Q: What does LDA give for hexagonal Sr2AuGa3 (P-6m2, No. 187)?
A: The ΔHf is -0.60 eV per atom.

Q: What does HSE06 give for orthorhombic TiAg (Pmma, No. 51)?
A: The ΔHf is 0.05 eV per atom.
When TiAg (P4/nmm) is measured, the formation enthalpy is -3.199 kJ/mol (powder, direct synthesis calorimetry).

Q: What does PBEsol give for tetragonal RbSrH2F (P4/mmm, No. 123)?
A: The ΔHf is -1.36 eV per atom.

Task: estimate the PET-OMat-S (machine-learned potential) result for half-Heusler TaRhSn.
Answer: ΔHf -0.44 eV per atom

Q: What does SevenNet-0 (machine-learned potential) give for LaRu2GeP (I4mm)?
A: The ΔHf is -0.92 eV per atom.

Q: What does HSE06 give for orthorhombic Zn2ScNO2 (Cmc21, No. 36)?
A: The ΔHf is -1.71 eV per atom.

Task: estimate the r2SCAN+D3(BJ) result for SiSeSF5 (Cm).
Answer: ΔHf -2.30 eV per atom

Q: What does optB88-vdW give for orthorhombic BeHg3Te2S2 (Cmm2, No. 35)?
A: The ΔHf is -0.25 eV per atom.

Q: What does r2SCAN+SOC give for TiNbIn (I4mm)?
A: The ΔHf is -0.10 eV per atom.

Task: estimate the RPA@PBEsol result for CsCl-type IrAl (remark: doubtful: it includes the strain energy of another functional's geometry).
Answer: ΔHf -0.95 eV per atom
Measurements on it find a formation enthalpy of -185 kJ/mol (give or take 0.018, by direct synthesis calorimetry).

Task: estimate the PET-OMat-S (machine-learned potential) result for hexagonal Sr2PdAl3 (P-6m2, No. 187).
Answer: ΔHf -0.39 eV per atom

Q: What does HSE06 give for orthorhombic cobalt monoboride (Cmcm, No. 63) (remark: doubtful: it includes the strain energy of another functional's geometry)?
A: The ΔHf is -0.09 eV per atom.

Q: What does optB88-vdW give for zincblende gallium nitride (remark: doubtful: it includes the strain energy of another functional's geometry)?
A: The ΔHf is -0.55 eV per atom.
In experiments on GaN (P63mc), the formation enthalpy is -37.7 kcal/mol (standard heat of formation extracted from N2 equilibrium pressure curve, equilibrium N2 pressure).

Q: What does LDA give for Sn3GeSi (R3m) (remark: doubtful: it includes the strain energy of another functional's geometry)?
A: The ΔHf is 0.09 eV per atom.

Task: estimate the RPA@r2SCAN result for monoclinic BaSrH3Br (C2/m, No. 12).
Answer: ΔHf -1.16 eV per atom

Task: estimate the LDA result for ZrPt7 (Fm-3m).
Answer: ΔHf -0.51 eV per atom